First-principles data

Formula & Symmetry & System & Functional & Result & lab value \\
\hline
Cu3AsSe4 & P-43m, cubic & -1% uniaxial strain along [001] & HSE & D(E) averaged from about 0.2 eV below to about 0.2 eV above EF 0.164 states/eV per atom & - \\
Ni2PtCo3FeMn & P2/m, monoclinic & - & HSE12 & D(E) averaged from about 0.2 eV below to about 0.2 eV above EF 0.218 states/eV per atom; near-EF spin polarization -31.52 %; maximum atom-resolved spin moment 3.972 μB & - \\
WZr4C4 & I4/m, tetragonal & - & HSE & D(E) averaged from about 0.2 eV below to about 0.2 eV above EF 0.331 states/eV per atom; Voigt–Reuss–Hill shear modulus 153.1 GPa; VRH Young's modulus 372.6 GPa; C11 464.4 GPa; C12 108.9 GPa; C13 101.7 GPa & - \\
Cu2MnGeS4 & I-42m & - & GGA-PBEsol & D(E) averaged from about 0.2 eV below to about 0.2 eV above EF 0.118 states/eV per atom; near-EF spin polarization 14.02 %; maximum atom-resolved spin moment 3.950 μB & Cu2MnGeS4 (Pmn21): ordered moment = 4.3 μB (for Mn, neutron diffraction) \\